Computed values

According to r2SCAN+D3(BJ), alpha-SnO in P4/nmm (+1% biaxial strain in the (001) plane) has a cell volume per atom of 17.4 Å³/atom. Experimentally, unstrained SnO (P4/nmm) has a volume of 17.48 Å³/atom (diffraction).
According to r2SCAN+rVV10, CuGe2SnO5 in P3m1 has a D(E) averaged from about 0.2 eV below to about 0.2 eV above EF of 0.215 states/eV per atom.
At the r²SCAN level, In3AlN2Sb2 in Cmm2 (at 2 GPa) shows a cell volume per atom of 21.6 Å³/atom.
At the r²SCAN level, CuInGeSe4 in I-4 (+2% biaxial strain in the (001) plane) shows a cell volume per atom of 26.1 Å³/atom.
At the HSE06 level, InGaS2 in P-6m2 (at 2 GPa) shows a calculated VBM–CBM gap of 1.83 eV.
According to rigid-ion Morse (force field), Ba3ZrSn2O9 in P4/mmm (remark: without LO-TO splitting) has a top zone-centre optical mode of 863 cm⁻¹.
According to PBE, Y2LuScO6 in P3m1 (P3m1 order with 30% unlike pairs) has a crystal density of 6.367 g/cm^3, a mean nearest-neighbor separation of 2.216 Å, a length of lattice vector a of 3.584 Å and a lattice constant c of 23.14 Å.
According to PBEsol, MgSn2TeO6 in Fm-3m has a min. optical phonon freq. at Γ (imag. as negative) of -149.8 cm⁻¹, an ε∞ (isotropic average) of 6.521, a n∞ (orientational average) of 2.554 and a Δn (ne − no) of 0.000.
At the PBE level, MgCdZnO3 in Imm2 (-3% uniaxial strain along [100]) shows a cell volume per atom of 13.6 Å³/atom.
According to PBE, Cu2InScO4 in P-3m1 has an elastic stiffness c33 of 331.0 GPa, an elastic stiffness c44 of 19.29 GPa, a ν_VRH of 0.355, a vL (polycrystal) of 5.853 km s⁻¹, an aggregate shear-wave velocity VS of 2.772 km s⁻¹ and a ΘD (elastic) of 388.3 K.
According to PBE, MgZnSn4O10 in Amm2 has a crystal density of 5.549 g/cm^3, a mean nearest-neighbor separation of 2.037 Å, a length of lattice vector a of 10.37 Å, a unit-cell parameter b of 3.991 Å, a lattice constant c of 10.48 Å and a mean distance d_avg of the 6 nearest atoms from the Sn site of 2.104 Å.
According to PBE, hexagonal close-packed Ir has a cell volume per atom of 14.4 Å³/atom. Measurements on Ir (Fm-3m) find a volume of 14.15 Å³/atom (diffraction).